Simulation summary

Compound; Symmetry; System; experimental value; Functional; Result
c-BN; -; +1% biaxial strain in the (001) plane; unstrained BN (F-43m): volume = 5.91 Å³/atom (diffraction); RPBE; volume per atom 6.1 Å³ per atom
N2VW; P-6m2; -; -; r2SCAN; "near-Fermi-level density of states (DOS, window half-width ≈ 0.2 eV) 0.489 states/eV per atom; avg. Fermi velocity v_F 4.382 10⁵ m/s; unscreened plasma energy averaged over polarisation directions 5.392 eV; free-carrier plasma energy in the ab plane 5.285 eV; c-axis Drude plasma frequency 5.600 eV; product of resistivity and electron mean free path, averaged over directions 7.896 10⁻¹⁶ Ω m²"
epsilon-H2Ti; I4/mmm; at 2.5 GPa; -; PBEsol; "product of resistivity and electron mean free path in the ab plane 15.89 10⁻¹⁶ Ω m²; ρλ product along [001] 13.75 10⁻¹⁶ Ω m²"
HfPd2; I4/mmm; -; -; PET-OMAD-S (machine-learned potential); lowest zone-center optical phonon frequency (negative if imaginary) 130.4 cm⁻¹
Cu3Au-type Pt3Sn; -; -; -; PBE; "near-Fermi-level density of states (DOS, window half-width ≈ 0.2 eV) 0.299 states/eV per atom; avg. Fermi velocity v_F 2.960 10⁵ m/s"
CY2; R-3m; +3% uniaxial strain along [0001], other dimensions held; -; PET-OMat-S (machine-learned potential); "elastic strain energy 5.005 meV/atom; uniaxial stress (tension positive) 2.259 GPa"
Ba3Sr5; I4/mmm; -; -; PBEsol; formation energy 0.01 eV atom⁻¹
zinc blende SeZn; F-43m; -; volume = 22.55 Å³/atom (diffraction); rSCAN; volume per atom 22.6 Å³ per atom